First-principles data

## MgS (P63mc), -2.25% biaxial strain in the (11-20) plane
r2SCAN+D3(BJ)-ATM results
remark: without LO-TO splitting
maximum zone-center phonon frequency (no LO-TO splitting): 414 1/cm
measured: unstrained MgS (Fm-3m): highest zone-centre phonon = 240 cm⁻¹ (infrared spectroscopy)

## Mn7Co (Pmmm)
vdW-DF-C09 results
remark: doubtful: it includes the strain energy of another functional's geometry
E_form: 0.0 eV atom⁻¹

## Nb2O5 (Pbam)
HSE06 hybrid DFT results
calculated VBM–CBM gap: 3.8 eV
measured: Nb2O5 (phase not stated): band gap = 3.4 eV (n-type)

## ordered Ga0.5Al0.5P (R3m), +2.4% biaxial strain in the (0001) plane
DFT (PBE) results
cell volume per atom: 22 Å³/atom